Computed values

According to DFT (PBEsol), ScAsO4 (space group I4_1/a) has a mean atomic volume of 10 A^3/atom.
According to DFT (PBEsol), InLi7O4 (space group C2/m) has a mean distance d_avg of the 2 nearest atoms from the Li site of 1.835 Å.
At the r2SCAN meta-GGA level, PdPt3GeSi3 (space group Pm) shows a mean atomic volume of 15 A^3/atom.
At the SevenNet-0 (machine-learned potential) level, In2NP (space group P3m1) (remark: without LO-TO splitting) shows a highest optical phonon frequency at Γ of 408 cm-1.
At the DFT (PBEsol) level, Ti2CaS4 (space group I4_1/amd) shows a mean atomic volume of 19 A^3/atom.
According to DFT (PBE), Be12Cr (space group I4/mmm) (remark: doubtful: it includes the strain energy of another functional's geometry) has a formation enthalpy of -0.1 eV atom⁻¹.
At the HSE06@PBE level, Pb2OFCl (space group Cmme) shows a calculated E_gap of 3.6 eV.
At the GFN1-xTB (tight binding) level, TiO2(B) (space group C2/m) shows a mean atomic volume of 11 A^3/atom. When TiO2 (P42/mnm) is measured, the volume is 10.41 Å³/atom (diffraction).